[DFT (LDA)] ordered Ba₀.₅Ca₀.₅WO₄ [I4̄] (remark: doubtful): hole conductivity effective mass (directional harmonic mean) = 2.350 m_0
[DFT-PBEsol] ZnBeO₂(1 1 0) slab [I4̄2d], 4.5 Å film: ionization potential = 6.34 eV
[DFT-PBEsol] manganese arsenide(1 0 0) slab [Pnma], 10.8 Å film: mean NN distance = 2.389 Å, height difference between the highest and lowest nuclei in the film = 10.73 Å, shortest interatomic distance d_min = 2.348 Å
[DFT-PBE] B2 CoFe [Pm-3m], (110) surface, 10.0 Å film: workfunction = 4.87 eV
[DFT-PBE] TiSiC₂(112̄0) slab [P3m1], 4.9 Å film (remark: doubtful: it includes the strain energy of another functional's geometry): surface energy = 2.07 J/m²
[optB88-vdW] fluorite-type CoSi2 [Fm-3m], Sb substituting for Si, 1 in 16: electronic DOS in a window of about ±0.4 eV centered on the Fermi energy = 0.319 states/eV per atom
[optB86b-vdW] ZnCuAgPt(1 1 0) slab [Pmm2], 6.7 Å film: electronic DOS in a window of about ±0.2 eV centered on the Fermi energy = 0.431 states/eV per atom
[DFT-PBEsol] HCrO₂ [Pm]: maximum atom-resolved spin moment = 2.701 μ_B
[MACE-MPA-0 (machine-learned potential)] Ni₅PtMn₂ [P4/mmm], neutral vacancy on the Ni sublattice (V_Ni) (next to 4 Mn, 6 Ni and 2 Pt), 32-atom cell, from the pure elements: E_form = 1.58 eV
[PBE0@PBE] AlBN₂(112̄0) slab [P3m1], 8.6 Å film: E_vac − E_CBM = 1.77 eV
[DFT (r2SCAN)] PtZrGe₂(1 0 0) slab [Pmn2₁], 8.1 Å film: surface energy = 1.27 J/m²
[MACE-MPA-0 (machine-learned potential)] Ga3BNP3 [Amm2]: ΔHf = -0.22 eV/atom
[rev-vdW-DF2] ordered Hf₀.₆Ti₀.₄N [R3̄m], Sn dopant on a Ti site (Sn_Ti), 16.7% Sn: electronic DOS in a window of about ±0.4 eV centered on the Fermi energy = 0.352 states/eV per atom
[DFT-PBE] potassium hexachloropalladate(IV) [Fm3̄m]: lattice parameter a = 9.951 Å [lab value: a = 9.76 Å (cubic)]
[DFT-PBE] ordered Mg₀.₅Cd₀.₅Se [P3m1]: lattice parameter a = 4.321 Å, c-axis length = 7.012 Å, density = 4.315 g/cm3, mean NN distance = 2.622 Å, shortest interatomic distance d_min = 2.603 Å
[PET-OMat-S (machine-learned potential)] ordered Ga₀.₇₅Al₀.₂₅As [P4̄m2], Si dopant on a Ga site (Si_Ga) (site 1 of 2), under +1% of biaxial strain in the (001) plane, 1 in 12: substitution energy = 0.93 eV
[MACE-MPA-0 (machine-learned potential)] ZnMgGeO₄ [C2/m]: volume = 11.6 Å3/atom
[DFT-PBEsol] alumina(112̄0) slab [R3̄], 4.8 Å film: surface energy = 1.62 J/m² [lab value: Al2O3 (phase not stated): mean surface energy = 0.905 J/m² (face)]
[DFT-PBE] CaFCl(112̄0) slab [P6₃/mmc], 5.9 Å film: ionization potential = 6.71 eV
[PET-OMat-S (machine-learned potential)] CoHfSi [F4̄3m] (remark: without LO-TO splitting): highest Γ-point phonon frequency = 256 cm-1
[DFT-PBE] GeSb₂SeTe₃ [R3m], neutral vacancy on the Ge sublattice (V_Ge), 28-atom cell: calculated largest eigenvalue gap in the neighborhood of the Fermi level = 0.295 eV, calculated HOMO-LUMO gap = 0.000 eV
[DFT-PBEsol] Sn₂CuPt(101̄0) slab [P3̄m1], 14.2 Å film: electronic DOS in a window of about ±0.2 eV centered on the Fermi energy = 0.404 states/eV per atom
[DFT-PBEsol] Co [Fm-3m] (remark: doubtful): density = 9.309 g/cm3 [lab value: density = 8.8 g/cm³ (fcc, 298 K)]
[DFT-PBE] La2Ir2I [P63/mmc], neutral Ir-on-I antisite, 30-atom cell (remark: doubtful: the average over energy may be far from the value at the Fermi level itself, and can even change the other way): electronic DOS in a window of about ±0.4 eV centered on the Fermi energy = 0.601 states/eV per atom
[optB88-vdW] GeSb₂Se₂Te₂, neutral vacancy on the Ge sublattice (V_Ge) in a sheet, 28-atom cell (remark: doubtful): E_vac − E_CBM = 5.38 eV
[BLYP] Cu2Sb-type diiron arsenide, neutral vacancy on the As sublattice (V_As), 24-atom cell: electronic DOS in a window of about ±0.4 eV centered on the Fermi energy = 0.915 states/eV per atom, DOS spin polarization near EF = -43.63 %, net spin magnetisation per cell = 30.02 μ_B, maximum atom-resolved spin moment = 2.618 μ_B
[DFT-PBE] Ta₃Hf₂C₅(1 1 0) slab [I4/mmm], 6.8 Å film: electronic DOS in a window of about ±0.2 eV centered on the Fermi energy = 0.238 states/eV per atom
[SevenNet-0 (machine-learned potential)] scheelite-type PbWO4 [I41/a]: volume = 15.8 Å3/atom [lab value: volume = 14.89 Å³/atom (diffraction)]
[PBE0@PBE] BiSbSTe2 [R3m], sheet, 1 layer: calculated lowest direct band-gap energy E_dir = 2.097 eV
[PBE+D3] ordered In₀.₂Ga₀.₄Al₀.₄Sb(1 0 0) slab [Imm2], 4.5 Å film: E_vac − E_CBM = 3.73 eV
[rev-vdW-DF2] AlCuTi₂(1 1 0) slab [Pmmm], 6.9 Å film: surface energy = 1.94 J/m²
[DFT-PBE] ZnSiCl₆ [R3̄]: ΔHf = -0.91 eV/atom